Simulation summary

PBE predicts that TaHf2ZrSi8 in C222, #21 has an average volume per atom of 16 A^3/atom. Experimentally, SO2 (Aea2) has a volume of 18.45 Å³/atom (143 K, diffraction). PBE+D3 gives sulfur dioxide (SO2) in Pmc21, #26 an average volume per atom of 15 A^3/atom. PBEsol predicts that AlSi2O6 in C222, #21 has an enthalpy of formation of -2.6 eV atom⁻¹. In experiments on ZrSiO4 (I41/amd), the volume is 10.94 Å³/atom (diffraction). r2SCAN gives zirconium silicate (ZrSiO4) in P4/mmm, #123 an average volume per atom of 9 A^3/atom. In experiments on NaBr (NaCl structure, Fm-3m) at ambient pressure, the band gap is 7.5 eV. HSE06@PBE gives rock-salt sodium bromide (at 4.5 GPa) a theoretical minimum direct band gap of 5.842 eV. MEAM (force field) gives L11 PtCu in R-3m (-0.5% biaxial strain in the (0001) plane) an average volume per atom of 14 A^3/atom. As measured, MnBr2 (CdI2 type, P-3m1) has an ordered moment of 5 μB (for Mn). rVV10 predicts that MnBr2 in C2/m has an arithmetic mean of the Voigt and Reuss shear moduli of 10.70 GPa, a Hill Young's modulus E_H of 27.91 GPa, a maximum spin magnetic moment on a single atom of 4.382 μ_B and a VRH Poisson's ratio of 0.304. PBEsol gives TiSnPb2O6 in R3m, #160 an electron effective mass m* of 0.85 mₑ. rev-vdW-DF2 gives manganese ditelluride (MnTe2) in P63/mmc, #194 a net magnetic moment μ of 0.9 Bohr magnetons per atom. LDA predicts that a 2D slab of SnZrSe4 (+0.8% biaxial strain in its plane) has a theoretical energy gap of 0.0 eV. r2SCAN gives In3Li in Pm-3m, #221 (remark: doubtful) a Fermi-surface average of v_F of 12.55 10⁵ m/s. PBE gives Ga6PAs2Sb3 in Pm, #6 (-1.5% uniaxial strain along [001]) an average volume per atom of 26 A^3/atom.